K2NaZn2H5C4O14 (P21/c): theory against experiment

Volume
- measured: 10.71 Å³/atom (diffraction)
- calculated, r2SCAN+rVV10: 10.33 Å³/atom